## pyrite-type nickel diselenide
BEEF-vdW results
volume: 18.2 Å³ per atom
experiment: volume = 17.65 Å³/atom (diffraction)

## B1 In2 O12 P3 (P63/m)
optB86b-vdW results
volume: 12.6 Å³ per atom
experiment: volume = 12.42 Å³/atom (293 K, diffraction)

## HoIr2 (Fd-3m)
r2SCAN meta-GGA results
volume: 17.6 Å³ per atom
experiment: volume = 17.51 Å³/atom (diffraction)

## rubidium calcium fluoride (Pm-3m)
r2SCANh results
volume: 17.6 Å³ per atom
experiment: volume = 17.56 Å³/atom (diffraction)